DFT results

formula; space group; case; experiment; functional; mean atomic volume [A^3/atom]
SnGe2O6; C2; -1% biaxial strain in the (010) plane; -; rigid-ion Morse (force field); 17.8
Mo3Nb; P2/m; -; -; PBEsol; 15.8
δ-AuSn; P63/mmc; at 2 GPa; AuSn (P63/mmc) at ambient pressure: volume = 22.35 Å³/atom (diffraction); PBE; 23.5
Ba2NbO6Ti; P4/mmm; at 2.5 GPa; -; PBEsol; 12.9
KNi2PBr; I4mm; -; -; WC; 19.1
rock-salt CTi; Fm-3m; -; volume = 10.13 Å³/atom (diffraction); GFN1-xTB (tight binding); 9.8
HfO2; P42/nmc; -; HfO2 (P21/c): volume = 11.53 Å³/atom (diffraction); rVV10; 11.4
NbSSe; P-6m2; -1.5% uniaxial strain along [0001]; -; GFN1-xTB (tight binding); 16.2